PET-MAD-S 1.6 (machine-learned potential) gives SnSiSe4 [C2, monoclinic] (-4.5% (010) biaxial strain) a mean atomic volume of 29.4 Å^3/atom.
DFT (PBE) predicts that zinc-blende ZrC [F-43m] has a mean atomic volume of 16.5 Å^3/atom. As measured, ZrC (Fm-3m) has a volume of 12.98 Å³/atom (298 K, diffraction).
DFT (PBEsol) gives cubic ZrO2 [Fm-3m] a mean atomic volume of 10.8 Å^3/atom. In the lab, it shows a volume of 10.99 Å³/atom (diffraction).
DFT-LDA predicts that ScGaO3 [R32, rhombohedral] has a mean atomic volume of 10.4 Å^3/atom.
GFN1-xTB (tight binding) gives SiGe7 [Cm, monoclinic] (-2% (010) biaxial strain) a mean atomic volume of 23.5 Å^3/atom.
PET-OMAD-S (machine-learned potential) gives rutile WO2 [P4_2/mnm, tetragonal] a mean atomic volume of 11.0 Å^3/atom. In the lab, WO2 (P21/c) shows a volume of 11.09 Å³/atom (diffraction).
MACE-MPA-0 (machine-learned potential) gives HgMg3S2Se2 [P3m1, trigonal] (-2% (11-20) biaxial strain) a mean atomic volume of 25.7 Å^3/atom.
r²SCAN+D3(BJ) predicts that demicheleite-(Br) (BiSBr) [Pnma, orthorhombic] has a mean atomic volume of 27.4 Å^3/atom. In the lab, it shows a volume of 26.00 Å³/atom (diffraction).
r2SCAN meta-GGA gives SrGaGeH [P3m1, trigonal] (-2% (10-10) biaxial strain) a mean atomic volume of 18.7 Å^3/atom.
DFT (PBE) predicts that In2GaAl2P5 [Cm, monoclinic] (-3% (010) biaxial strain) has a mean atomic volume of 22.0 Å^3/atom.
PET-OMat-S (machine-learned potential) gives chalcopyrite CdSiAs2 a mean atomic volume of 24.8 Å^3/atom.
DFT (PBEsol) gives Bi2WO6 [Cmce] (+1% uniaxial strain along [001]) a mean atomic volume of 13.4 Å^3/atom. When unstrained Bi2WO6 (Pca21) is measured, the volume is 13.53 Å³/atom (296 K, diffraction).
DFT (PBEsol) gives Sc2AlGaSiO8 [Cm, monoclinic] (+2% (010) biaxial strain) a mean atomic volume of 10.7 Å^3/atom.
PET-MAD-S 1.6 (machine-learned potential) predicts that Ta2Nb3P5 [P-6m2, hexagonal] has a mean atomic volume of 15.9 Å^3/atom.
GFN1-xTB (tight binding) gives 2H-WSe2 (+0.75% (0001) biaxial strain) a mean atomic volume of 19.1 Å^3/atom. Measurements on unstrained WSe2 (P63/mmc) find a volume of 20.26 Å³/atom (diffraction).
PW91 predicts that Hg3S2Se [P3m1, trigonal] has a mean atomic volume of 28.3 Å^3/atom.
r²SCAN+D3(BJ) gives MoWS2Se2 [P3m1, trigonal] a mean atomic volume of 19.2 Å^3/atom.
rSCAN predicts that β-SiC (-1% (111) biaxial strain) has a mean atomic volume of 10.1 Å^3/atom. In the lab, unstrained SiC (F-43m) shows a volume of 10.35 Å³/atom (diffraction).
DFT-LDA predicts that In2TeP [Imma, orthorhombic] (at 2 GPa) has a mean atomic volume of 24.3 Å^3/atom.
DFT (PBEsol) predicts that Cu3In4 [I4/mmm, tetragonal] has a mean atomic volume of 18.7 Å^3/atom.
DFT (PBE) gives NaCl-type AlSb a mean atomic volume of 23.8 Å^3/atom. Experiment gives AlSb (F-43m) a volume of 28.86 Å³/atom (diffraction).
PBE+D3(BJ) predicts that Mo2S3Te [P3m1] (-1.5% biaxial strain in the (0001) plane) has a mean atomic volume of 18.3 Å^3/atom.
PET-MAD-S 1.6 (machine-learned potential) predicts that CuAgCl2 [P4/mmm, tetragonal] has a mean atomic volume of 19.1 Å^3/atom.
RPBE gives CsCl-type AuZn a mean atomic volume of 16.7 Å^3/atom. When AuZn (Pm-3m) is measured, the volume is 16.23 Å³/atom (diffraction).